First-principles data

DFT-r2SCAN gives ScAl₂Ga₂N₅ (No. 160) (remark: doubtful) an effective mass of electrons of 1.66 m_0.

PET-OMat-S (machine-learned potential) predicts that cadmium monosulfide (No. 160) has a formation enthalpy of -0.65 eV/atom. In experiments on CdS (hexagonal, P63mc), the formation enthalpy is -161.9 kJ/mol.

SOGGA predicts that caesium nitrate (No. 59) ((100)-plane biaxial strain: -1%) has an atomic volume of 16.9 Å³/atom. Experiment gives unstrained CsNO3 (P31) a volume of 17.70 Å³/atom (diffraction).

DFT-PBEsol predicts that ScAl₂N₃ (No. 119) has a bulk modulus of 179 GPa.

DFT-PBEsol predicts that BaAgAl₃ (No. 107) has a DOS near EF (about ±0.2 eV) of 0.465 states/eV per atom, a Hill shear modulus of 34.66 GPa, a Young's modulus (Voigt–Reuss–Hill average) of 87.16 GPa, a stiffness matrix element C11 of 106.6 GPa, a stiffness matrix element C12 of 22.14 GPa and a stiffness matrix element C13 of 48.50 GPa.

PET-OMAD-S (machine-learned potential) gives KCuCdS₂ (No. 67) an atomic volume of 23.6 Å³/atom.

SG4 predicts that Rb₂LiIrCl₆ (No. 87) has a formation enthalpy of -1.30 eV/atom.

LDA+SOC predicts that NbSeS₄ (No. 15) has a DOS near EF (about ±0.4 eV) of 0.337 states/eV per atom.

WC gives BaV₂F₆ (No. 162) (remark: not the ground state) a total magnetic moment per atom of 0.67 Bohr magnetons per atom.

DFT-HSE06 gives orthorhombic ZnGeN2 (Pna21) (-1% uniaxial strain along [100]) a computed Eg^dir of 3.247 eV. Measurements on unstrained ZnGeN2 (beta-NaFeO2-type orthorhombic, Pna21) find a band gap of 3.4 eV (powder, UV-vis diffuse reflectance).

DFT-r2SCAN predicts that CaZnLaAg (No. 99) has a formation enthalpy of -0.28 eV/atom.

DFT (LDA) predicts that B2 TiRu has an atomic volume of 13.8 Å³/atom. Experimentally, it has a volume of 14.47 Å³/atom (diffraction).

DFT-HSE06 predicts that lanthanum diselenide (No. 71) ((010)-plane biaxial strain: +2.25%) has a computed band gap of 1.83 eV. As measured, LaSe2 (P21/c) has a band gap of 1.06 eV (film, optical transmission).

DFT (LDA) gives Cu2B2STe3 (C2) a computed band gap of 0.82 eV.

DD-PBE0 gives Zn₄SSe₂Te (No. 25) (+2.4% [100]/[010] shear strain) a computed band gap of 2.01 eV.

DFT-HSE06 predicts that zinc metal (No. 166) has a DOS near EF (about ±0.2 eV) of 0.241 states/eV per atom and a mean Fermi velocity ⟨vF⟩ of 14.04 10⁵ m/s.

DFT-r2SCAN predicts that Al₃PSb₂ (No. 44) ((001)-plane biaxial strain: +4.5%) has a strain-induced change in total energy of 30.56 meV atom⁻¹ and an avg. in-plane stress (+ = tension) of 3.965 GPa.

PET-OMat-S (machine-learned potential) predicts that MgZn3Si2S8 (R-3m) has an atomic volume of 18.5 Å³/atom.

HISS gives La2CoNiO6 (R-3) (remark: doubtful: the k-points may have missed a band edge, or a crossing of bands) a computed band gap of 2.45 eV.

DFT-r2SCAN predicts that In2SbGaAlAs5 (Cm) has a formation enthalpy of -0.25 eV/atom.

SevenNet-0+D3(BJ) (machine-learned potential) gives gittinsite (CaZrSi₂O₇) a formation enthalpy of -3.16 eV/atom.

DFT-HSE06 predicts that MgGeAs₂O₈ (No. 12) has a max. Γ phonon freq. (computed cell) of 984.1 1/cm.

DFT-PBEsol predicts that Y₂PtAg (No. 38) (remark: without LO-TO splitting) has a highest-frequency Γ mode without LO–TO splitting of 181 1/cm.

PET-OMAD-S (machine-learned potential) predicts that Ga₂AlBN₄ (No. 160) has an atomic volume of 9.8 Å³/atom.

PET-OMat-S (machine-learned potential) gives Ti₂GaC (No. 160) a stiffness matrix element C44 of 79.79 GPa, a Poisson's ratio (Hill) of 0.224, a polycrystalline P-wave velocity of 6.888 km s⁻¹, a S-wave velocity of the polycrystalline material of 4.106 km s⁻¹ and a Debye temperature (elastic) of 563.4 K.

DFT-PBEsol predicts that hafnium zirconate (No. 65) ((100)-plane biaxial strain: +0.5%) has a computed Eg^dir of 3.651 eV.

revM11 gives MgCd₂ZnTe₄ (No. 111) a computed Eg^dir of 5.946 eV.

DFT-HSE06 predicts that CuAlTe2 (R3m) has a min. optical phonon freq. at Γ (imag. as negative) of 42.76 1/cm.

DFT-r2SCAN gives SrMgO4 (C2) an atomic volume of 12.2 Å³/atom.

r²SCAN+D3(BJ) predicts that As₄Te₅ (No. 11) (remark: without LO-TO splitting) has a highest-frequency Γ mode without LO–TO splitting of 229 1/cm.

SevenNet-l3i5 (machine-learned potential) gives CaCO3 (Ama2) an atomic volume of 12.9 Å³/atom. When it is measured, the volume is 12.22 Å³/atom (diffraction).

SCAN+rVV10 gives HgGeF6 (R-3) a hole effective mass (harmonic mean over directions) of 3.160 m_0.